YScInN3 (space group C2/m) was studied in WC (remark: doubtful), where its directionally averaged hole effective mass (harmonic mean) equals 0.591 m_0.
Within WC, a two-dimensional crystal of TaAsCl (uniaxial strain εxx = +0.8%, x ∥ shortest lattice vector) is found to have a theoretical VBM–CBM gap of 0.00 eV.
BaSrO2 (space group R-3m) (-3.6% biaxial strain in the (11-20) plane) was studied in AM05, where its V/N equals 18.2 Å³/atom.
Within PET-OMat-S (machine-learned potential), Zr4Al2CN (space group P-3m1) (-3% uniaxial strain along [11-20]) is found to have an energy relative to the unstrained structure of 10.16 meV per atom and a σ_uniaxial (tensile > 0) of -6.485 GPa.
Within PBEsol, TaLaPb2O6 (space group C2/m, #12) is found to have an avg. NN distance at the Pb site (4 neighbors) of 2.498 Å.
BaCaNb2O6 (space group P4/mmm) (on the lattice of SrCaNb2O6) was studied in r²SCAN, where its density of states within about 0.2 eV of the Fermi energy equals 0.229 states/eV per atom.
InAlYN3 (space group P3m1, #156) was studied in PBEsol, where its compression modulus equals 191 GPa.
MgAlCH (space group P4/mmm, #123) was studied in SevenNet-l3i5 (machine-learned potential), where its V/N equals 9.6 Å³/atom.
SrSi6N8 (space group Imm2) (-4.5% uniaxial strain along [001]) was studied in r²SCAN, where its V/N equals 11.4 Å³/atom. Experiment gives unstrained SrSi6N8 (Imm2) a volume of 11.64 Å³/atom (diffraction).
A two-dimensional crystal of GaInSeTe was studied in PBEsol, where its lattice parameter a equals 4.019 Å, its mean distance to the closest neighbouring atom equals 2.626 Å and its distance between the outermost atomic planes equals 5.162 Å.
Sr2ZrSnO6 (space group I4/m) (+2.25% biaxial strain in the (001) plane) was studied in rVV10, where its theoretical VBM–CBM gap equals 3.95 eV.
2H-tungsten diselenide was studied in HSE06@PBE, where its theoretical VBM–CBM gap equals 1.43 eV. Experiment gives it a band gap of 1.16 eV (single crystal, indirect, photocurrent spectroscopy).